{"compound": "SnPb4Si", "space_group": "Cm", "method": "DFT-r2SCAN", "cell volume per atom [Å^3/atom]": 36.5}
{"compound": "Ca2Ir3ZnGa4", "space_group": "P-4m2", "system": "neutral interstitial C (C_{i}), 30-atom cell, μi = μi(pure element)", "method": "DFT-PBEsol", "formation enthalpy [eV]": 1.61}
{"compound": "Ag4Al3", "space_group": "C2/m", "system": "(110) surface, 8.3 Å film", "method": "DFT-r2SCAN", "surface energy per unit area [J m⁻²]": 1.02}
{"compound": "Ca3Co4Si4", "space_group": "I-42m", "system": "Sb incorporated on the Si sublattice (Sb_{Si}), 1-in-12 replacement", "method": "DFT (LDA)", "D(E) averaged from about 0.4 eV below to about 0.4 eV above EF [states/eV per atom]": 0.541}
{"compound": "Mg3Au2In2Ge2", "space_group": "Cm", "method": "DFT-PBEsol", "D(E) averaged from about 0.4 eV below to about 0.4 eV above EF [states/eV per atom]": 0.319}
{"compound": "K2TeBr4I2", "space_group": "C2/m", "method": "DFT-HSE06", "theoretical largest energy gap near the Fermi level [eV]": 2.451, "theoretical E_gap (HOMO-LUMO) [eV]": 2.451}
{"compound": "TaNO", "space_group": "C2/m", "system": "Pb substituting for Ta (next to 4 N and 2 O), 1 in 16", "method": "r2SCANh", "theoretical largest energy gap near the Fermi level [eV]": 1.561, "theoretical E_gap (HOMO-LUMO) [eV]": 1.561, "total spin magnetic moment of the cell [μ_B]": 1, "largest on-site spin moment [μ_B]": 0.651, "observed": "undoped TaNO (C2/m): band gap 2.03 eV (powder, optical)"}
{"compound": "HfSeTe", "space_group": "F-43m", "system": "(001) surface, 10.9 Å film", "method": "DFT-PBEsol", "surface energy per unit area [J m⁻²]": 0.44}
{"compound": "Y2AlGaO6", "space_group": "P21/c", "method": "DFT-PBEsol", "formation energy per atom [eV per atom]": -3.16}
{"compound": "Zr6CO2", "space_group": "P-31m", "method": "LAK", "D(E) averaged from about 0.4 eV below to about 0.4 eV above EF [states/eV per atom]": 0.719}
{"compound": "stannic sulfide", "space_group": "I-42d", "system": "(110)-oriented surface, t_film = 8.1 Å", "method": "PET-OMat-S (machine-learned potential)", "surface energy per unit area [J m⁻²]": 0.49}
{"compound": "CoPtNi2", "space_group": "I-4m2", "system": "(100)-oriented surface, t_film = 3.6 Å", "method": "HISS", "remark": "doubtful: it includes the strain energy of another functional's geometry", "surface energy per unit area [J m⁻²]": 1.56}